YAl6InN8 [C2/m], at 12 GPa by DFT-PBE (remark: doubtful) → hole effective mass m$_{h}$* harmonically averaged over directions 0.680 m₀
wurtzite aluminium arsenide, under uniaxial strain of -3.6% in the [11$\bar{2}$0] direction, other dimensions fixed by DFT-PBEsol → ΔE vs. the undeformed cell 12.72 meV per atom, uniaxial tensile stress (negative in compression) -5.001 GPa
gamma-zirconium monohydride by DFT-PBE → mean atomic volume 13.1 Å3/atom; vs expt.: volume 13.01 Å³/atom (diffraction)
Cd2SeTe [P-4m2] by DFT-r2SCAN → relative energy E$_{rel}$ (reference: P$\bar{3}$m1 structure) -139.9 meV per atom